First-principles data

* SiGe in Pmm2: PBE calculated band gap 0.4 eV [experiment: Si0.5Ge0.5 (alloy, amorphous): optical gap 1.45 eV (film, hydrogenated a-Si,Ge:H, about 50 at.% Ge, glow discharge, Tauc plot)]
* FeCoPdNi in #47, +3% biaxial strain in the (100) plane: r2SCAN net magnetic moment μ 1.5 μB per atom [experiment: unstrained Fe0.25Co0.25Ni0.25Pd0.25 (alloy, Fm-3m): saturation moment per atom 1.458 μB (50 K, isothermal magnetization curve)]
* Ce2O2Te in #139: WC mean density of states in a window of roughly ±0.2 eV centred on E_F 2.361 states/eV per atom, near-E_F spin polarization 99.81 %, largest local spin magnetic moment μ_spin 0.905 μB
* ilmenite-type MnSnO3, -0.75% uniaxial strain along [1-100]: PET-OMat-S (machine-learned potential) mean atomic volume 13 Å³ per atom [experiment: unstrained MnSnO3 (R-3): volume 12.02 Å³/atom (diffraction)]